First-principles data

Within SevenNet-0 (machine-learned potential), Ag3AuTe2 (space group I4132) is found to have a volume of 24.5 Å³ per atom. Measurements on it find a volume of 23.37 Å³/atom (diffraction).

Within DFT-PBEsol, monoclinic Ba1 S4 Se2 Ta2 (space group Cm) (external pressure of 1 GPa) is found to have a volume of 26.5 Å³ per atom.

tetragonal Cu2 Pd3 W1 (space group P4/mmm) (+2% (001) biaxial strain) was studied in EAM (force field), where its volume equals 14.7 Å³ per atom.

MnPtCu2 (space group P4/mmm) (at 5 GPa) was studied in vdW-DF, where its volume equals 13.7 Å³ per atom.

Within HSE03+SOC, trigonal Ag1 Al6 Co1 Cu2 (space group P3m1) is found to have a volume of 15.0 Å³ per atom.

Within r2SCAN+D3(BJ), monoclinic ordered NiSe₁.₅S₀.₅ (space group C2/m) (C2/m site ordering, fraction of unlike pairs = 42%) is found to have a volume of 17.2 Å³ per atom.

Ag7Cd (space group Fmmm) was studied in DFT-HSE06, where its volume equals 18.0 Å³ per atom.

orthorhombic Bi2 S7 Sr2 (space group Imma) was studied in DFT-PBEsol, where its volume equals 26.0 Å³ per atom.

Within DFT-PBEsol, cubic Cs2 I6 Ru1 (space group Fm-3m) is found to have a volume of 38.8 Å³ per atom.

cubic Os1 Ta3 (space group Pm-3n) (uniaxially strained by +1.5% along [110]) was studied in DFT-r2SCAN, where its volume equals 17.1 Å³ per atom.

Within PET-OMat-S (machine-learned potential), tetragonal Nb1 V5 W4 (space group P4/mmm) is found to have a volume of 14.9 Å³ per atom.

Cu4Zn2SiGeO4Te4 (space group Amm2) was studied in DFT-r2SCAN, where its volume equals 18.0 Å³ per atom.

Within OFR2, trigonal Ag2 Co2 In3 Sb3 (space group P3m1) (external pressure of 4 GPa) is found to have a volume of 19.9 Å³ per atom.

Within DFT-HSE06, Bi3SbSe3 (space group P21/m) is found to have a volume of 33.4 Å³ per atom.

Within revTPSS, cubic Ir7 Sn1 (space group Fm-3m) is found to have a volume of 14.6 Å³ per atom.

Within DFT-r2SCAN, tetragonal ordered InP₀.₈Sb₀.₂ (space group I-4m2) (uniaxially strained by -0.75% along [001]) is found to have a volume of 27.4 Å³ per atom.

tetragonal Pd1 Sb3 Sc2 (space group P-4m2) was studied in SevenNet-l3i5 (machine-learned potential) (remark: doubtful: it relaxed to a cell whose proportions differ from the given one's by over 8%), where its volume equals 22.5 Å³ per atom.

Ba2HfOS3 (space group Immm) (+1% biaxial strain in the (001) plane) was studied in DFT-HSE06, where its volume equals 24.3 Å³ per atom.

Within GFN1-xTB (tight binding), α-gallium sesquioxide is found to have a volume of 10.4 Å³ per atom. When Ga2O3 (C2/m) is measured, the volume is 10.44 Å³/atom (273 K, diffraction).

trigonal Hf2 S2 Se4 Sn1 (space group P3m1) was studied in r2SCAN+D3(BJ), where its volume equals 24.4 Å³ per atom.

Within DFT-r2SCAN, monoclinic C3 Ge1 Si4 (space group Pm) is found to have a volume of 12.6 Å³ per atom.

monoclinic Al3 Co3 Li3 Nb2 Ta1 (space group Cc) was studied in DFT-r2SCAN, where its volume equals 13.4 Å³ per atom.

tetragonal stannous selenide (SnSe) (space group I4/mmm) was studied in DFT (LDA), where its volume equals 26.5 Å³ per atom. When SnSe (Fm-3m) is measured, the volume is 27.27 Å³/atom (diffraction).

WPS5 (space group C2/c) was studied in PET-MAD-S 1.6 (machine-learned potential), where its volume equals 21.5 Å³ per atom.